DFT results

Sc2Hf3C4O (space group R3m) / PBEsol / formation energy -1.29 eV per atom
TaPtS4 (space group P2/m), at 3 GPa / PBE+D3(BJ) / volume 17.9 Å³ per atom
HfSnO4 (space group Cmmm), -1.2% uniaxial strain along [001] / PBEsol / calculated band gap 2.34 eV
ScPt3 (space group #221), on the lattice of YPt3 / PBE / density of states within about 0.2 eV of the Fermi level 0.786 states/eV per atom / mean Fermi velocity 3.482 10⁵ m/s
Sn2GeS3 (space group #164) / PBE / density 4.845 g/cm³ / mean distance to the nearest neighbour 2.831 Å / lattice constant a 4.029 Å / lattice constant c 9.902 Å / mean distance from the S site to its 6 nearest neighbours 2.854 Å
AlB2-type ErSi2 / r2SCAN (remark: doubtful) / density of states within about 0.2 eV of the Fermi level 1.261 states/eV per atom / mean Fermi velocity 3.056 10⁵ m/s / spin polarisation near the Fermi level -57.84 %
Ca6O4SeS (space group #164) / SevenNet-0 (machine-learned potential) / volume 17.4 Å³ per atom
Th2Ag (space group I4/mcm), on the lattice of Th2Cu / PBEsol / density of states within about 0.2 eV of the Fermi level 1.071 states/eV per atom
ZrNbN2 (space group P3m1) / LDA / lattice constant a 3.283 Å / density 6.443 g/cm³ / mean distance to the nearest neighbour 2.024 Å / shortest distance from Nb to another atom 1.978 Å
BiScAl2O6 (space group #121), at 4 GPa / PBE / calculated band gap 2.77 eV
MgSc2O4 (space group #139) / MACE-MPA-0 (machine-learned potential) (remark: without LO-TO splitting) / highest zone-center phonon frequency 861 cm⁻¹
Ca2SbF (space group #123) / SevenNet-0 (machine-learned potential) / formation energy -2.05 eV per atom
corundum-type Ga2O3, -1.6% biaxial strain in the (0001) plane / GFN1-xTB (tight binding) / volume 10.2 Å³ per atom [experiment: unstrained Ga2O3 (C2/m): volume 10.44 Å³/atom (273 K, diffraction)]
ZrW3S8 (space group Pmm2) / PBE+D3(BJ) / volume 18.3 Å³ per atom
Ta5CrN6 (space group P-31m) / SevenNet-l3i5 (machine-learned potential) / lowest optical phonon at the zone centre (negative if imaginary) -249.7 cm⁻¹
NiSnO3 (space group #161) / rigid-ion Morse (force field) / volume 11.1 Å³ per atom
LaO (space group #225), on the lattice of NdO / PBE / density of states within about 0.2 eV of the Fermi level 0.478 states/eV per atom / mean Fermi velocity 7.242 10⁵ m/s
Zn7SeSTe5 (space group Cm) / PET-MAD-S 1.6 (machine-learned potential) / shear modulus (Hill average) 26.35 GPa / Young's modulus (Hill average) 67.43 GPa / Poisson's ratio (Hill average) 0.280 / longitudinal speed of sound in a polycrystal 3.973 km/s / transverse speed of sound in a polycrystal 2.197 km/s / elastic Debye temperature 245.3 K
Zr4O7Se (space group Pmm2) / MACE-MPA-0 (machine-learned potential) / lowest optical phonon at the zone centre (negative if imaginary) -133.6 cm⁻¹
Sr2HfZrO6 (space group P21/c), +2.4% biaxial strain in the (001) plane, other dimensions held / PBE / mean electron effective mass 0.68 electron masses
Sn3SSe5 (space group #156), -4.5% uniaxial strain along [0001] / PBE+D3(BJ) / mean transverse strain 0.754 %
TiTaS2Te2, two-dimensional structure, -1% biaxial strain in its plane / PBEsol / mean distance to the nearest neighbour 2.531 Å / height between the outermost atoms 3.821 Å / shortest distance from Ta to its first shell of neighbours 2.444 Å / longest distance from Ta to its first shell of neighbours 2.444 Å
GaAl2BN4 (space group #82) / PBE / volume 9.6 Å³ per atom
NaInSe2 (space group R-3m), -1.2% uniaxial strain along [1-100] / revPBE+D3(BJ) / lowest optical phonon at the zone centre (negative if imaginary) 101.6 cm⁻¹